Within r2SCAN meta-GGA, BaY15Pt16P16 in Fmm2, #42 is found to have a volume of 19.3 Å³ per atom.
Within r2SCAN meta-GGA, Ni8As in I4/mmm is found to have a B0 of 208 GPa.
spinel zinc indate in Fd-3m, #227 was studied in r²SCAN+rVV10, where its B0 equals 161 GPa.
Within r²SCAN+rVV10, LaPt4Ga6 (30-31) in P-6m2, #187 is found to have a surface energy γ of 1.45 J/m^2.
Interstitial N in akimotoite (MgSiO3) in R-3 was studied in r2SCAN meta-GGA (remark: with the framework broken), where its binding energy Eb of one inserted N atom equals -5.72 eV.
Mo2O4(P2O7) in Pnma was studied in r2SCAN meta-GGA, where its volume equals 14.2 Å³ per atom. When it is measured, the volume is 13.79 Å³/atom (diffraction).
Within r2SCAN meta-GGA, the (001) surface of Mg2O(SO4) in C2/m, #12 is found to have a surface energy γ of 0.55 J/m^2.
Within HSEsol, Mg24Zn8Te31S in R3m, #160 is found to have a formation enthalpy of -0.91 eV per atom.
Within HSE06 hybrid DFT, Ti2Sn3O10 in P-421m, #113 is found to have a calculated direct band gap of 3.42 eV and a calculated SOC-corrected band gap of 3.42 eV.
Within r2SCAN meta-GGA, LuPSe in Pnma, #62 is found to have a volume of 20.1 Å³ per atom.
Ag2MgSiSe4 in Pc, #7 was studied in HSE06 hybrid DFT, where its calculated direct band gap equals 2.37 eV.
GdLuI6 in R3, #146 was studied in PBEsol, at the ground state's structure, where its estimated depth of the Ce³⁺ 5d level below the conduction band edge equals 0.81 eV.
Zn3FeSn4P16O48 in P2, #3 was studied in r2SCAN meta-GGA, where its B0 equals 22 GPa.
Within r²SCAN+rVV10, Y2Pd6Al in C2/m, #12 is found to have a formation enthalpy of -0.87 eV per atom.
Within r2SCAN meta-GGA, Sb4O4Se3 in Amm2 is found to have a volume of 19.0 Å³ per atom.
ordered Sr0.5Ca0.5O (10-14) in R-3m, #166 was studied in r2SCAN meta-GGA, where its VBM depth below vacuum equals 3.92 eV.